{"compound": "K2Mn(SO4)2·2H2O", "space_group": "No. 2", "method": "r2SCAN", "Mn spin magnetic moment ms [μB]": 4.25}
{"compound": "ilmenite-type manganese titanate", "experiment": "ordered moment = 4.55 μB (powder, for Mn, 4.2 K, neutron diffraction)", "method": "PBE0", "Mn spin magnetic moment ms [μB]": 4.17}
{"compound": "crednerite (MnCuO2)", "experiment": "ordered moment = 3.03 μB (for Mn, 4 K, neutron powder diffraction)", "method": "HSE06", "Mn spin magnetic moment ms [μB]": 3.32}
{"compound": "pyrite-type MnTe2", "space_group": "Pa-3", "experiment": "ordered moment = 5 μB (pyrite, for Mn)", "method": "rev-vdW-DF2", "Mn spin magnetic moment ms [μB]": 2.88}
{"compound": "2-manganese tetraphosphide", "method": "optB88-vdW", "Mn spin magnetic moment ms [μB]": 0.00}
{"compound": "lithium manganese phosphate", "space_group": "No. 62", "experiment": "ordered moment = 5.2 μB (olivine, for Mn, neutron diffraction)", "method": "PBE0", "Mn spin magnetic moment ms [μB]": 4.25}
{"compound": "manganese orthosilicate", "space_group": "No. 62", "experiment": "ordered moment = 2.56 μB (tephroite, single crystal, for Mn, 20 K, M1 site, antiferromagnetic component, in applied magnetic field, polarized neutron diffraction)", "method": "vdW-DF-cx", "Mn spin magnetic moment ms [μB]": 4.11}
{"compound": "Ni2In-type GaPtMn", "method": "AM05", "Mn spin magnetic moment ms [μB]": 3.38}
{"compound": "spinel MnCr2S4", "space_group": "Fd-3m", "experiment": "ordered moment = 4.7 μB (for Mn, at 4.2 K, by neutron diffraction), ordered moment = 3 μB (for Cr, at 4.2 K, by neutron diffraction)", "method": "BEEF-vdW", "Mn spin magnetic moment ms [μB]": 4.05, "Cr spin magnetic moment ms [μB]": 2.79}
{"compound": "alpha-manganese molybdate", "space_group": "No. 12", "method": "r2SCANh", "Mn spin magnetic moment ms [μB]": 4.15}